Compound	Symmetry	System	experiment	Theory	Result
Ge₃Te₂I₂	R3̄m	-	-	r2SCAN+rVV10, averaged at 300 K	avg. mh* 0.17 m₀
MgCo₄BeSi₂	P4/mmm	-	-	r2SCAN	formation enthalpy -0.33 eV/atom
Cs₂Tl₂V₂O₇	R3̄m	-	-	r2SCAN	calculated band gap 2.95 eV
KBa₃S₃Cl	R3m	-	-	the Bethe-Salpeter equation (on r2SCAN's bands)	BSE binding energy of the lowest singlet exciton 0.348 eV; E(S1) − E(T1) 10.9 meV
Ag₂ZnCl₆	C2	-	-	r2SCAN+rVV10	minimum plasma frequency over polarization directions 0.18 eV; solar absorptivity of a planar surface 65 %; −ε′/ε″ (633 nm) 0.00; reflectance at 633 nm 40 %; difference in reflectivity between polarization directions at a wavelength of 633 nm 71 points
ScNiAs	P6̄2m	-	-	r2SCAN+rVV10	net spin moment 0.00 μ_B/atom
RuIr	R-3m	-	-	r2SCAN	net spin moment 0.00 μ_B/atom
KZnAs	P63/mmc	-	-	an independent-particle absorption spectrum (r2SCAN+rVV10, shifted to HSE06's gap)	birefringence value (Δn) at λ = 589 nm 0.978; refractive index at 589 nm 3.06; calculated optical absorption edge minus bandgap 0.02 eV
Li2Ni2MnO5	C2/m	-	-	r2SCAN+U	largest atomic magnetic moment 2.74 μB; magnetisation μ0M 0.00 T; energy of the lowest non-ferromagnetic order relative to the ferromagnetic state -43 meV per magnetic atom
CuCl₃	P1̄	-	-	r2SCAN+rVV10	Cu EFG Vzz -14.15 10²¹ V/m²; field-gradient asymmetry (Vxx − Vyy)/Vzz at the Cu nucleus 0.06; quadrupole resonance frequency ν_NQR of ⁶³Cu 37.66 MHz; ⁶³Cu quadrupole coupling constant 75.27 MHz
Ti2NbAl	Cmcm	-	-	r2SCAN	formation enthalpy -0.30 eV/atom
B2 LiTl	-	-	-	linear response in PBEsol, with spin-orbit coupling	electron-phonon coupling constant λ including spin-orbit coupling 0.67
InAsF₆	R3̄	-	-	r2SCAN	V/N 15.1 Å³/atom
PbO2	P-3m1	-	PbO2 (P42/mnm): volume = 13.88 Å³/atom (diffraction)	r2SCAN	V/N 15.2 Å³/atom
HgPO3Cl	P21	-	-	r2SCAN+rVV10	density 5.14 g cm⁻³; energy relative to the most stable decomposition products 16 meV per atom; E_coh per atom 4.00 eV/atom
CuSi₂BP₄	I4̄	temperature: 300	-	Boltzmann equation in PET-MAD, on a structure that the potential relaxed and DFT didn't	relative coherence contribution to the lattice thermal conductivity at 300 K (BTE, machine-learned potential) 0.0 %; 4ph share of the total scattering rate of heat-carrying phonons at 300 K (phonon BTE with an ML potential) 5 %; κ-weighted median phonon MFP (MLIP, BTE, 300 K) 219.3 nm